Computed values

| Crystal | Symmetry | System | expt. | Method | Remark | Result |
|---|---|---|---|---|---|---|
| Pb3Be3S2Se4 | Cm | +1.5% uniaxial strain along [010] | - | PET-OMAD-S (machine-learned potential) | - | volume per atom 24 Å³/atom |
| monoclinic C4H4N6S2 | C2/c | - | volume = 11.82 Å³/atom (293 K, diffraction) | vdW-DF2 | - | volume per atom 12 Å³/atom |
| VWRu2Ni4Si10 | C2 | - | - | optB88-vdW | doubtful: it includes the strain energy of another functional's geometry | formation enthalpy -0.2 eV per atom |
| trigonal AsBrTe | P3m1 | - | - | CAM-B3LYP | - | calculated bandgap 3.7 eV |